Compound & Symmetry & System & Functional & Result & lab value \\
\hline
orthorhombic calcium sulfate (CaSO4) & No. 31 & - & SevenNet-l3i5 (machine-learned potential) & K0 37 GPa & CaSO4 (anhydrite, Cmcm): bulk modulus = 54 GPa \\
orthorhombic ScPb2TaO6 & No. 25 & biaxially strained by -1% in the (001) plane & GGA-PBEsol & longest center-to-vertex distance in the Pb coordination polyhedron 2.647 angstrom; εzz (z normal to the (001) plane) 0.857 % & - \\
InS & P63/mmc & - & PBE+D3(BJ) & modulus of rigidity (Hill average) 16.24 GPa; isotropic Young's modulus in the Voigt–Reuss–Hill (VRH) scheme 41.25 GPa; C11 74.12 GPa; C12 24.72 GPa; C13 13.31 GPa & - \\
LuGa3 & Pm-3m & - & WC & theoretical Eg 0.00 eV & band gap = 0 eV (a metal, no gap) \\
rhombohedral Al3GaO6 & No. 146 & - & SevenNet-l3i5+D3(BJ) (machine-learned potential) & V/N 8.9 A^3/atom & - \\
hexagonal RuCu & No. 187 & - & GGA-PBEsol & V/N 12.7 A^3/atom & - \\
Mo2SSe3 & P3m1 & +1.5% shear strain between [1-100] and [11-20] & LDA & mh* (harmonic average over directions) 0.883 mₑ; strain energy Es 1.036 meV/atom; σ_shear 1.156 GPa & - \\
titanium dioxide-B & - & biaxially strained by +1.2% in the (010) plane & GGA-PBEsol & a 12.32 angstrom; lattice parameter b 3.698 angstrom; c 6.616 angstrom; density ρ 3.680 g cm⁻³; avg. NN distance rNN 1.855 angstrom; shortest Ti–neighbor distance in the first coordination shell 1.774 angstrom & TiO2 (C2/m): a = 12.197, b = 3.754, c = 6.535 Å (on the paper's own axes); unstrained TiO2 (TiO2(B), monoclinic, C2/m): density = 3.73 g/cm³ \\
rhombohedral zinc silicon nitride (ZnSiN2) & No. 160 & biaxially strained by +0.8% in the (0001) plane & PBE+D3(BJ) & theoretical direct gap Eg,dir 0.623 eV & - \\
WMoCSi & Pmm2 & - & LDA & V/N 12.4 A^3/atom & - \\
orthorhombic RbKAl2H8 & No. 65 & - & r2SCAN+rVV10 & CBM effective mass 0.41 mₑ & - \\
PrH3O3 & P63/m & - & r²SCAN & magnetic moment 0.29 μB per atom & - \\
monoclinic WMoGe2Si2 & No. 8 & - & SCAN & formation enthalpy -0.20 eV atom⁻¹ & - \\
orthorhombic Ta3TiC4 & No. 47 & +3% uniaxial deformation along [010] & LDA & strain energy Es 20.52 meV/atom; applied uniaxial stress (σ > 0 for tension) 19.84 GPa & - \\
Mo3CrN4 & P-6m2 & -1.6% biaxial strain in the (0001) plane & GGA-PBEsol & average DOS within approximately ±0.2 eV of the Fermi level 0.491 states/eV per atom; strain energy Es 11.45 meV/atom; mean in-plane stress σ∥ (positive = tensile) -12.88 GPa & - \\
vanadium ditelluride (VTe2) & - & two-dimensional structure, uniaxially strained in-plane by +1.5%, normal to a shortest lattice vector & LDA & magnetic moment 0.19 μB per atom & - \\
orthorhombic WTi2VO8 & No. 21 & +1.2% uniaxial deformation along [010] & GGA-PBEsol & a 5.454 angstrom; lattice parameter b 9.232 angstrom; c 5.455 angstrom; density ρ 5.543 g cm⁻³; avg. NN distance rNN 1.920 angstrom; shortest V–neighbor distance in the first coordination shell 1.970 angstrom & - \\
WC-type MoN & P-6m2 & +0.8% biaxial strain in the (0001) plane & LDA & lowest optical phonon frequency at Γ (imaginary shown as negative) 516.1 1/cm & - \\
Li4SiGeO6 & Cm & +2.4% uniaxial strain along [001], other dimensions held & HSE06@PBE & theoretical Eg 6.00 eV & - \\
Pd3Au3Sn2 & R-3m & - & PET-OMat-S (machine-learned potential) & formation enthalpy -0.26 eV atom⁻¹ & - \\
orthorhombic MnNiAs & No. 25 & - & GGA-PBE & average DOS within approximately ±0.2 eV of the Fermi level 0.519 states/eV per atom; spin polarization near EF -44.36 %; maximum local spin moment 2.856 μB & - \\
tetragonal NiCuAl2 & No. 123 & - & GGA-PBE & formation enthalpy -0.45 eV atom⁻¹ & - \\
B2 NiSi & Pm-3m & - & GGA-PBE & average DOS within approximately ±0.2 eV of the Fermi level 0.319 states/eV per atom; Fermi velocity averaged over the Fermi surface 6.890 10⁵ m/s & - \\
h-tungsten(VI) oxide & No. 191 & - & GGA-PBEsol & V/N 14.9 A^3/atom & volume = 14.99 Å³/atom (diffraction) \\
ZrSnSe4 & - & two-dimensional structure, biaxial in-plane strain ε = +2% & GGA-PBEsol & average DOS within approximately ±0.2 eV of the Fermi level 0.205 states/eV per atom; strain energy Es 6.560 meV/atom; average in-plane stress (tensile positive) 1.308 N/m & - \\
cubic Na4Br3Cl & No. 221 & - & GGA-PBEsol & theoretical direct gap Eg,dir 4.274 eV & - \\
hexagonal K6ZnTe4 & No. 186 & +2% biaxial strain in (0001), no Poisson relaxation & GGA-PBE & CBM effective mass 0.26 mₑ & - \\
orthorhombic NiGe & Pnma & - & LDA & V/N 12.7 A^3/atom & volume = 13.40 Å³/atom (diffraction) \\
cubic rubidium lead iodide & - & - & MACE-MPA-0+D3(BJ) (machine-learned potential) & K0 18 GPa & - \\
wurtzite MgO & P63mc & - & rigid-ion Morse (force field) & modulus of rigidity (Hill average) 28.03 GPa; isotropic Young's modulus in the Voigt–Reuss–Hill (VRH) scheme 77.78 GPa; C11 171.6 GPa; C12 116.5 GPa; C13 103.4 GPa; C33 109.0 GPa & MgO (Fm-3m): Young's modulus = 294.7 GPa (ceramic, 298 K, density 3.506 g/cm3); MgO (periclase, Fm-3m): shear modulus = 130.3 GPa (298 K) \\
1T-titanium diselenide & - & biaxially strained by -1.5% in the (0001) plane & PBE+D3(BJ) & a 3.429 angstrom; c 5.907 angstrom; density ρ 5.681 g cm⁻³; avg. NN distance rNN 2.531 angstrom; shortest Ti–neighbor distance in the first coordination shell 2.531 angstrom; longest center-to-vertex distance in the Ti coordination polyhedron 2.531 angstrom & unstrained TiSe2 (hexagonal, P-3m1): density = 5.26 g/cm³; unstrained TiSe2 (trigonal C6, P-3m1): a = 3.548, c = 5.988 Å (298 K) \\
orthorhombic VWN2 & No. 25 & - & GGA-PBEsol & a 2.745 angstrom; lattice parameter b 2.801 angstrom; c 4.826 angstrom; density ρ 11.76 g cm⁻³; avg. NN distance rNN 2.106 angstrom & - \\